Calculated properties

HSEsol gives InSb [I4$_1$/amd] (remark: doubtful: it relaxed to a cell whose proportions differ from the given one's by over 8%) a volume of 25.8 Å3/atom. Measurements on InSb (F-43m) find a volume of 33.98 Å³/atom (diffraction).
PBEsol predicts that AuInTe$_4$ [C2/m] ((001) biaxial strain, ε = -3%) (remark: doubtful) has a unit-cell edge length c of 7.276 Å, a density of 8.428 g/cm^3, a d$_{min}$(In–first shell) of 2.888 Å, a distance from indium to the furthest atom in its first coordination sphere of 3.014 Å and an out-of-plane strain normal to (001) of 4.347 %.
PBEsol gives Cu2AlInSe4 [I-4] a shear sound speed (polycrystalline) of 2.178 km s⁻¹ and a θ$_D$ from elastic constants of 257.0 K.
LAK predicts that K$_5$H$_4$Br [Immm] (remark: doubtful: it includes the strain energy of another functional's geometry) has an enthalpy of formation of -0.65 eV per atom.